When calcium incorporated on the thallium sublattice (Ca_Tl) (4-fold site) in S4Tl4Zr [C2/m] (1 in 12) is calculated with rVV10, the computed largest energy gap near the Fermi level is 1.226 eV and the computed occupied-unoccupied gap is 0.000 eV.

When chromium incorporated on the aluminum sublattice (Cr_Al) in chalcopyrite AlCuTe2 (1 in 8) is calculated with HSE06, the computed largest energy gap near the Fermi level is 1.323 eV, the computed occupied-unoccupied gap is 0.000 eV, the total magnetization of the cell is 3 μ_B and the largest on-site spin moment is 3.643 μ_B. In experiments on undoped AlCuTe2 (I-42d), the band gap is 2.06 eV.

When gallium incorporated on the magnesium sublattice (Ga_Mg) in MgNi2O4 [I4_1/amd] (1 in 4) is calculated with HSE06, the computed largest energy gap near the Fermi level is 0.536 eV, the computed occupied-unoccupied gap is 0.000 eV, the total magnetization of the cell is 9 μ_B and the largest on-site spin moment is 1.188 μ_B.

We ran HSE06 on AuSbSr2 [Fm-3m] and found that its computed largest energy gap near the Fermi level is 0.835 eV and its computed occupied-unoccupied gap is 0.835 eV.

When Cu2MnSe4Si [I-42m] is calculated with HSE06, the computed largest energy gap near the Fermi level is 1.843 eV, the computed occupied-unoccupied gap is 1.843 eV and the largest on-site spin moment is 4.478 μ_B.

We ran HSE06 on Sb substituting for Te (site 4 of 7) in Cd2Hg4ZnTe7 [Cm] (1 in 21) and found that its computed largest energy gap near the Fermi level is 0.387 eV and its computed occupied-unoccupied gap is 0.000 eV.

We ran PBEsol on a two-dimensional crystal of Bi2Ga2Sb2Te9 and found that its computed largest energy gap near the Fermi level is 0.714 eV and its computed occupied-unoccupied gap is 0.714 eV.

We ran HSE06 on silicon incorporated on the gallium sublattice (Si_Ga) (site 2 of 3) in ordered Ga0.375Al0.625Sb [R3m] (11.1% Si) and found that its computed largest energy gap near the Fermi level is 0.633 eV and its computed occupied-unoccupied gap is 0.000 eV.

We ran HISS on BaO3Sn [Imma] (remark: doubtful) and found that its computed largest energy gap near the Fermi level is 3.954 eV and its computed occupied-unoccupied gap is 3.954 eV. In the lab, BaO3Sn (cubic perovskite, Pm-3m) shows a band gap of 2.99 eV (single crystal, 297 K, indirect, optical transmission).

We ran r2SCAN0 on scandium incorporated on the cadmium sublattice (Sc_Cd) in CdCu2GeTe4 [I-42m] (1 in 4) (remark: doubtful: the moment doesn't fit the electron count, so bands are partly filled on this k-mesh) and found that its computed largest energy gap near the Fermi level is 0.283 eV, its computed occupied-unoccupied gap is 0.000 eV, its total magnetization of the cell is 0.750 μ_B and its largest on-site spin moment is 0.202 μ_B.

When neutral tin on the lead site (Sn_Pb) (next to 6 S) in Pb4S4SeSn [C2/m] (30-atom cell) is calculated with HSE06 (remark: doubtful: the cells may differ in a second way, such as a distortion that only some of them made, so their differences needn't come from the stated change), the computed largest energy gap near the Fermi level is 0.667 eV and the computed occupied-unoccupied gap is 0.667 eV.

When At2Bi3LiO4 [C2] is calculated with HSE06, the computed largest energy gap near the Fermi level is 1.783 eV and the computed occupied-unoccupied gap is 1.783 eV.

We ran PBEsol on a neutral vacant gallium site (Va_Ga) (site 6 of 6) in ordered Ga0.75Al0.25P [P3m1] (48-atom cell) (remark: doubtful) and found that its computed largest energy gap near the Fermi level is 0.723 eV.

When Ba2GaLiS4 [P2_1/m] is calculated with r²SCAN, the computed largest energy gap near the Fermi level is 2.571 eV and the computed occupied-unoccupied gap is 2.571 eV. Measurements on it find a band gap of 3.54 eV (diffuse reflectance).

We ran r²SCAN on a neutral vacant fluorine site (Va_F) in CdF6Rh [R-3] (32-atom cell) and found that its computed largest energy gap near the Fermi level is 0.877 eV and its computed occupied-unoccupied gap is 0.044 eV.

When As2Ba2Mn2O [C2/m] is calculated with HSE06, the computed largest energy gap near the Fermi level is 1.631 eV, the computed occupied-unoccupied gap is 1.631 eV and the largest on-site spin moment is 4.005 μ_B.

When As substituting for Te in MgTe [R-3m] (1 in 14) is calculated with r2SCAN+D3(BJ), the computed largest energy gap near the Fermi level is 2.006 eV and the computed occupied-unoccupied gap is 0.377 eV. Measurements on undoped MgTe (phase not stated) find a band gap of 3.49 eV.

When gallium incorporated on the boron sublattice (Ga_B) in BMg3N3 [P4/mmm] (1 in 8) is calculated with SOGGA, the computed largest energy gap near the Fermi level is 0.350 eV and the computed occupied-unoccupied gap is 0.000 eV.

When ordered Mg0.5Cd0.5S0.75Se0.25 [R3m] is calculated with DD-RSH-CAM, the computed largest energy gap near the Fermi level is 2.908 eV and the computed occupied-unoccupied gap is 2.908 eV.

When lead incorporated on the aluminum sublattice (Pb_Al) in AgAlGeO4 [I-4] (1 in 5) is calculated with AM05, the computed largest energy gap near the Fermi level is 1.387 eV and the computed occupied-unoccupied gap is 0.000 eV.

We ran optPBE-vdW on HgPb2S5Sn2 [Cm] and found that its computed largest energy gap near the Fermi level is 0.686 eV and its computed occupied-unoccupied gap is 0.686 eV.

When zinc-blende GaP [F-43m] is calculated with HSE06, the computed largest energy gap near the Fermi level is 2.323 eV and the computed occupied-unoccupied gap is 2.323 eV. In the lab, it shows a band gap of 2.34 eV (zinc blende, 10 K).

When a neutral helium interstitial (He_i) in double perovskite Ca2FeO6Sb (40-atom cell) is calculated with SOGGA (remark: not the ground state), the computed largest energy gap near the Fermi level is 0.437 eV and the computed occupied-unoccupied gap is 0.437 eV.

We ran HSE06 on a neutral H interstitial in HfSnSi2O8 [Cmmm] (48-atom cell) and found that its computed largest energy gap near the Fermi level is 4.531 eV and its computed occupied-unoccupied gap is 0.000 eV.

We ran HISS on sulfur incorporated on the selenium sublattice (S_Se) in Cl6Rb2Se [Fm-3m] (1 in 4) and found that its computed largest energy gap near the Fermi level is 3.382 eV and its computed occupied-unoccupied gap is 3.382 eV.

We ran HSE06 on cadmium incorporated on the aluminum sublattice (Cd_Al) in chalcopyrite AgAlTe2 (1 in 8) and found that its computed largest energy gap near the Fermi level is 1.975 eV and its computed occupied-unoccupied gap is 0.000 eV. Experimentally, undoped AgAlTe2 (I-42d) has a band gap of 2.27 eV (300 K, room-temperature measurement quoted from Tell et al.).

We ran TPSSh on neutral phosphorus on the arsenic site (P_As) (next to 1 Ga and 3 In) in As2Ga4In3P5 [Cm] (42-atom cell) and found that its computed largest energy gap near the Fermi level is 1.174 eV and its computed occupied-unoccupied gap is 1.174 eV.

We ran HSE06 on germanium incorporated on the aluminum sublattice (Ge_Al) (site 1 of 3) in ordered In0.375Ga0.25Al0.375As [Cm] (1 in 9) and found that its computed largest energy gap near the Fermi level is 0.984 eV and its computed occupied-unoccupied gap is 0.000 eV.

When a neutral vacant barium site (Va_Ba) in BaH4O4P2 [Ccce] (44-atom cell) is calculated with r2SCAN+D3(BJ), the computed largest energy gap near the Fermi level is 5.345 eV and the computed occupied-unoccupied gap is 0.000 eV.

We ran LC-ωPBE on K2HgSnSe4 [I-42m] and found that its computed largest energy gap near the Fermi level is 7.203 eV and its computed occupied-unoccupied gap is 7.203 eV. Experiment gives K2HgSnSe4 (tetragonal) a band gap of 2.01 eV.

When oxygen incorporated on the nitrogen sublattice (O_N) (site 2 of 4) in ordered Sc0.875Ga0.125N [C2/m] (1 in 24) is calculated with HSE06, the computed largest energy gap near the Fermi level is 1.263 eV and the computed occupied-unoccupied gap is 0.000 eV.

We ran r2SCAN+D3(BJ) on oxygen incorporated on the bromine sublattice (O_Br) in Br2Cl2Cs2Pt [Pmm2] (1 in 8) and found that its computed largest energy gap near the Fermi level is 0.876 eV and its computed occupied-unoccupied gap is 0.876 eV.